Crystal  Space group  Case  Theory  Result  observed
ScAlO3  P3m1  at 10 GPa  PBEsol  cell length a 3.105 Å; lattice constant c 5.990 Å; calculated density 3.981 g/cc; nearest-neighbor distance averaged over all atoms 1.883 Å; mean distance between the aluminum site and the 7 closest atoms 2.216 Å  ScAlO3 (perovskite, Pnma) at ambient pressure: density = 4.28 g/cm³
rutile GeO2  P42/mnm  -1% uniaxial strain along [001]  PBEsol  cell length a 4.440 Å; lattice constant c 2.855 Å; calculated density 6.175 g/cc; nearest-neighbor distance averaged over all atoms 1.875 Å; minimum distance from Ge to its nearest neighbors 1.875 Å; maximum first-shell Ge–neighbour separation r_max 1.924 Å  unstrained GeO2 (P42/mnm): a = 4.396 Å (298 K, X-ray powder diffraction); unstrained GeO2 (α, tetragonal, P42/mnm): density = 6.239 g/cm³ (293 K)
ScLuO3  R-3c  -  PBE  cell length a 5.620 Å; lattice constant c 14.49 Å; calculated density 6.734 g/cc; nearest-neighbor distance averaged over all atoms 2.015 Å  -
PdSe (palladium monoselenide)  P4_2/m  -  PBE  cell length a 6.838 Å; lattice constant c 7.010 Å; calculated density 7.513 g/cc; nearest-neighbor distance averaged over all atoms 2.469 Å; min. NN distance for Pd 2.460 Å  a = 6.727 Å (B34, PdS type), density = 7.8 g/cm³